{"formula": "Sr3V2O8", "sg": "R-3m", "case": "+3% biaxial strain in the (0001) plane", "xc": "DFT-HSE06", "unit-cell parameter a [Å]": 5.812, "c-axis length [Å]": 19.69, "density [g/cm^3]": 4.260, "mean nearest-neighbor separation [Å]": 1.878, "d_min(Sr–first shell) [Å]": 2.397, "maximum distance from Sr to its first-shell neighbors [Å]": 2.981, "measured": "unstrained Sr3V2O8 (trigonal R-3m): a = 5.622, c = 20.115 Å (300 K, powder XRD)"}
{"formula": "Sr3Ga3Ge2TaO14", "sg": "P321", "xc": "DFT-HSE06", "unit-cell parameter a [Å]": 8.417, "c-axis length [Å]": 5.118, "density [g/cm^3]": 5.405, "mean nearest-neighbor separation [Å]": 1.891}
{"formula": "rhombohedral lanthanum chromite", "xc": "DFT-r2SCAN", "unit-cell parameter a [Å]": 5.534, "c-axis length [Å]": 13.28, "density [g/cm^3]": 6.756, "mean nearest-neighbor separation [Å]": 2.063, "measured": "a = 5.53, c = 13.354 Å (diffraction); LaCrO3 (Pnma): density = 6.65 g/cm³ (theoretical full density)"}
{"formula": "ordered Pt5Se0.5S3.5", "sg": "No. 1", "xc": "DFT-r2SCAN", "unit-cell parameter a [Å]": 4.501, "b-axis length [Å]": 6.457, "c-axis length [Å]": 10.80, "density [g/cm^3]": 12.16, "mean nearest-neighbor separation [Å]": 2.359}
{"formula": "ordered HgS0.2Te0.8", "sg": "No. 44", "case": "+3% biaxial strain in the (010) plane", "xc": "DFT-r2SCAN", "unit-cell parameter a [Å]": 4.708, "b-axis length [Å]": 22.28, "c-axis length [Å]": 6.603, "density [g/cm^3]": 7.408, "mean nearest-neighbor separation [Å]": 2.760, "d_min(Hg–first shell) [Å]": 2.612}
{"formula": "ordered In0.5Ga0.5P0.5Sb0.5", "sg": "No. 17", "xc": "DFT-r2SCAN", "unit-cell parameter a [Å]": 6.015, "b-axis length [Å]": 6.036, "c-axis length [Å]": 5.983, "density [g/cm^3]": 5.156, "mean nearest-neighbor separation [Å]": 2.529, "d_min(Sb–first shell) [Å]": 2.638}
{"formula": "Y3MoO6", "sg": "No. 148", "xc": "DFT-r2SCAN", "remark": "doubtful: a missing or small moment may come from starting with too little spin, or none", "unit-cell parameter a [Å]": 9.841, "c-axis length [Å]": 9.418, "density [g/cm^3]": 5.785, "mean nearest-neighbor separation [Å]": 2.136, "d_min(Mo–first shell) [Å]": 2.017, "maximum distance from Mo to its first-shell neighbors [Å]": 2.158}
{"formula": "ordered In0.25Sc0.75N", "sg": "No. 160", "xc": "DFT-r2SCAN", "unit-cell parameter a [Å]": 3.482, "c-axis length [Å]": 33.88, "density [g/cm^3]": 4.282, "mean nearest-neighbor separation [Å]": 2.113, "d_min(N–first shell) [Å]": 2.094, "maximum distance from N to its first-shell neighbors [Å]": 2.175}
{"formula": "ordered Cd0.6Hg0.4Se", "sg": "No. 160", "xc": "DFT-r2SCAN", "unit-cell parameter a [Å]": 4.358, "c-axis length [Å]": 53.29, "density [g/cm^3]": 6.441, "mean nearest-neighbor separation [Å]": 2.665}
{"formula": "ordered In0.125Ga0.875Te0.25Se0.75", "sg": "No. 156", "xc": "r2SCAN+D3(BJ)", "unit-cell parameter a [Å]": 3.861, "c-axis length [Å]": 32.88, "density [g/cm^3]": 5.210, "mean nearest-neighbor separation [Å]": 2.499, "d_min(Te–first shell) [Å]": 2.606, "maximum distance from Te to its first-shell neighbors [Å]": 2.756}
{"formula": "InGa3Al3P7", "sg": "No. 160", "xc": "DFT-r2SCAN", "unit-cell parameter a [Å]": 3.906, "c-axis length [Å]": 67.17, "density [g/cm^3]": 3.490, "mean nearest-neighbor separation [Å]": 2.375}
{"formula": "CaY2Au2AgIn3", "sg": "No. 38", "xc": "DFT-r2SCAN", "unit-cell parameter a [Å]": 3.891, "b-axis length [Å]": 13.61, "c-axis length [Å]": 7.838, "density [g/cm^3]": 8.515, "mean nearest-neighbor separation [Å]": 2.929}